First-principles data

WC gives Ge3MnNi4 (space group I4/mmm) (lattice parameters set to Ni4MnCu3 values) an electronic density of states near the Fermi level (within about 0.2 eV) of 0.858 states/eV per atom, a spin polarization near the Fermi level of -26.23 % and a largest local spin magnetic moment μ_spin of 2.546 μB.
GGA-PBEsol gives Al3GaO12Zn6 (space group Cm) (ε_biax = +2% in the (001) plane) a mean atomic volume of 10.9 Å3/atom.
r²SCAN predicts that Al3B5N8 (space group Pmm2) has a CBM effective mass of 0.66 mₑ.
HSE03 predicts that hexagonal Cl3CsMg (uniaxial strain ∥ [0001]: -0.75%) has a theoretical lowest direct bandgap of 6.230 eV. As measured, unstrained Cl3CsMg (P63/mmc) has a band gap of 8.5 eV.
GGA-PBEsol gives an ultrathin sheet of MoTe4W an ionisation energy of 4.84 eV.
DFT-LDA predicts that Al2O6SrTi (space group P4/mmm) has a CBM effective mass of 0.87 mₑ.
PET-OMat-S (machine-learned potential) gives Pb3S7Ti2 (space group I4/mmm) (remark: without LO-TO splitting) a highest-frequency Γ mode without LO–TO splitting of 324 cm-1.
GGA-PBE gives marcasite FeS2 (space group Pnnm) a theoretical lowest direct bandgap of 1.182 eV.
r²SCAN predicts that Ca2LaNbO6 (space group Fm-3m) (remark: doubtful: it includes the strain energy of another functional's geometry) has a formation energy from the elements of -2.95 eV/atom.
GGA-PBEsol predicts that AlAsIn2N2 (space group P3m1) has a lowest zone-centre optic mode frequency (negative when imaginary) of 23.55 cm-1.
PET-OMAD-S (machine-learned potential) predicts that AlGaIn2S6 (space group P-6m2) (under 1 GPa) has a mean atomic volume of 20.4 Å3/atom.
MACE-MPA-0 (machine-learned potential) gives YGaO3 (space group C2/m) (remark: without LO-TO splitting) a highest-frequency Γ mode without LO–TO splitting of 673 cm-1.
GGA-PBEsol predicts that CoCuIn (space group P3m1) has a formation energy from the elements of 0.41 eV/atom.
AM05 gives M'-O4TaY (space group P2/c) (ε_biax = +0.5% in the (100) plane) a mean atomic volume of 12.2 Å3/atom. Experiment gives unstrained O4TaY (P2/c) a volume of 12.21 Å³/atom (diffraction).
GW (G0W0 from LDA) predicts that HfO4Sn (space group P4/mmm) has a theoretical lowest direct bandgap of 2.234 eV.
MACE-MPA-0+D3(BJ) (machine-learned potential) gives Ca2ZrSnO6 (space group R3m) a lowest zone-centre optic mode frequency (negative when imaginary) of -215.9 cm-1.